Crystal & Space group & Case & Functional & Remark & Result & expt. \\
\hline
(010) AgScF$_{4}$ surface & P2$_{1}$/c, #14 & 7.8 Å film & hybrid DFT (HSE06) & - & EA 3.43 eV & - \\
SnGaNiSiO$_{6}$ & R3, #146 & - & DFT (r2SCAN) & - & average volume per atom 9.9 Å3/atom & - \\
VCu$_{2}$Se$_{2}$S$_{2}$ & Cmm2, #35 & - & MS0 & doubtful: it includes the strain energy of another functional's geometry & enthalpy of formation -0.43 eV/atom & - \\
Pd$_{7}$Ru & Fm$\bar{3}$m, #225 & molybdenum incorporated on the ruthenium sublattice, 1 in 4 & DFT (PBEsol) & doubtful & ΔE$_{sub}$ -0.94 eV & - \\
FeTaZr$_{2}$ & - & slab model of the (110) surface, about 9 Å thick & hybrid DFT (HSE06) & doubtful & maximum spin magnetic moment on a single atom 2.347 μB & - \\
beta-Y2Si2O7 & C2/m & Ag substituting for Y, 25% Ag & DFT (r2SCAN) & - & total magnetic moment per cell 2 μB; maximum spin magnetic moment on a single atom 0.787 μB & - \\
AlIn$_{2}$P$_{3}$ & Pm, #6 & silicon incorporated on the aluminum sublattice (site 2 of 2), 1 in 4 & DFT (r2SCAN) & - & ΔE$_{sub}$ 2.14 eV & - \\
Zn4STe3 & Amm2 & Se substituting for Te (site 1 of 2), 1 in 12 & PET-MAD-S 1.6 (machine-learned potential) & - & ΔE$_{sub}$ -0.55 eV & - \\
vanadium aluminum carbide MAX phase & - & neutral vanadium on the aluminum site, 32-atom cell & DFT (PBEsol) & - & density of states within about 0.4 eV of the Fermi energy 0.586 states/eV per atom & - \\
(100) IrGe surface & Pnma, #62 & 5.6 Å film & SOGGA & - & WF 4.95 eV & - \\
Sb2SeTe2 & P21/m & sheet, 1 layer & PET-MAD-S 1.6+D3(BJ) (machine-learned potential) & - & enthalpy of formation -0.12 eV/atom & - \\
CuPdBr$_{6}$ & C2/m, #12 & - & DFT-LDA & - & average volume per atom 23.9 Å3/atom & - \\
SnSi$_{2}$N$_{4}$ & Cc, #9 & oxygen incorporated on the nitrogen sublattice (site 2 of 4), 1 in 16 & hybrid DFT (HSE06) & - & computed largest eigenvalue gap in the neighborhood of the Fermi level 1.465 eV; computed energy of the lowest unoccupied state relative to the highest occupied state 0.942 eV; total magnetic moment per cell 1 μB; maximum spin magnetic moment on a single atom 0.317 μB & - \\
Y3WO7 & C2221 & neutral Y-on-W antisite, 44-atom cell, from the pure elements & DFT (PBEsol) & - & formation energy E$_{f}$ -5.06 eV & - \\
Zn$_{4}$Pt$_{4}$Sr$_{3}$ & I$\bar{4}$3m, #217 & - & DFT (PBEsol) & - & incompressibility 79 GPa & - \\
Nb5Ru & C2/m & - & DFT (PBEsol) & - & lattice parameter along the a axis 4.567 Å; unit-cell edge length b 13.66 Å; lattice constant c 3.214 Å & - \\
AlAu$_{2}$ & - & slab model of the (110) surface, about 8 Å thick, with In for the outermost Al & DFT (PBEsol) & - & density of states within about 0.2 eV of the Fermi energy 0.341 states/eV per atom & - \\
galena (PbS) & Fm-3m & - & DFT-LDA & - & average volume per atom 25.4 Å3/atom & volume = 26.06 Å³/atom (250 K, diffraction) \\
Sc5Ag4In & P4/mmm & - & PET-OMAD-S (machine-learned potential) & - & G$_{H}$ 30.80 GPa; VRH-averaged elastic modulus E 82.10 GPa; C$_{11}$ 102.3 GPa; C$_{12}$ 71.01 GPa; C$_{13}$ 72.72 GPa; C$_{33}$ 98.16 GPa & - \\
(010) VZnO$_{3}$ surface & Cmcm, #63 & 15.2 Å film & DFT (r2SCAN) & - & computed band gap 1.30 eV & - \\
(111) antifluorite magnesium germanide surface & Fm$\bar{3}$m, #225 & 7.4 Å film & DFT (PBEsol) & - & EA 2.75 eV & - \\
Sn$_{3}$Cu$_{4}$AgNi$_{8}$ & Pmmm, #47 & gallium incorporated on the nickel sublattice (next to 2 Ag, 4 Cu, 4 Ni and 2 Sn), 1 in 16 & hybrid DFT (HSE06) & - & density of states within about 0.4 eV of the Fermi energy 0.317 states/eV per atom & - \\
SnPdLu & P31m, #157 & neutral lutetium self-interstitial, 27-atom cell & rMS-RPBEl & - & density of states within about 0.4 eV of the Fermi energy 0.388 states/eV per atom & - \\
HgZnGe$_{2}$P$_{3}$As & P1, #1 & - & DFT-LDA & - & electron band mass 0.05 m₀ & - \\